Calculated properties

* MgHfN2 [I41/amd, no. 141]: HSEsol average volume per atom 10.9 A^3/atom
* Nb4NiGa [P4/mcc, no. 124]: r2SCAN meta-GGA average volume per atom 16.4 A^3/atom
* ZrMoO4 [I41/amd, no. 141]: r2SCAN+U+rVV10 average volume per atom 10.5 A^3/atom
* Ba8BeSn7O16 [P1, no. 1]: r2SCANh average volume per atom 19.4 A^3/atom
* CaPd2Sb [Pnma, no. 62]: r2SCAN meta-GGA average volume per atom 21.1 A^3/atom
* cubic Sc2O3 [Ia-3], no spin: HSE06 hybrid DFT average volume per atom 11.9 A^3/atom; vs experiment: Sc2O3 (Ia-3): volume = 11.92 Å³/atom (diffraction)
* NASICON-type silver titanium phosphate, no spin: HSE06 hybrid DFT average volume per atom 12.9 A^3/atom
* ScWB3 [Cmcm, no. 63]: r2SCAN meta-GGA average volume per atom 9.9 A^3/atom
* K2AgVS4 [Fddd, no. 70]: r2SCAN meta-GGA average volume per atom 26.4 A^3/atom; vs experiment: volume = 26.18 Å³/atom (diffraction)
* LiRu2B2 [P4/mbm]: r2SCAN meta-GGA average volume per atom 9.6 A^3/atom
* B1 yttrium mononitride: r2SCAN meta-GGA average volume per atom 14.7 A^3/atom; vs experiment: volume = 14.65 Å³/atom (diffraction)
* MgCd24Be7Se32 [P-43m]: r2SCAN+rVV10 average volume per atom 25.4 A^3/atom
* zinc-blende MgSe [F-43m]: r2SCAN+rVV10 average volume per atom 26.0 A^3/atom
* Ba6La2Al4O15 [Cc]: r2SCAN meta-GGA average volume per atom 15.5 A^3/atom
* AgSbTe [C2/m, no. 12]: rev-vdW-DF2 average volume per atom 30.4 A^3/atom
* Ca2NiGe2 [C2/m, no. 12]: r2SCAN meta-GGA average volume per atom 20.6 A^3/atom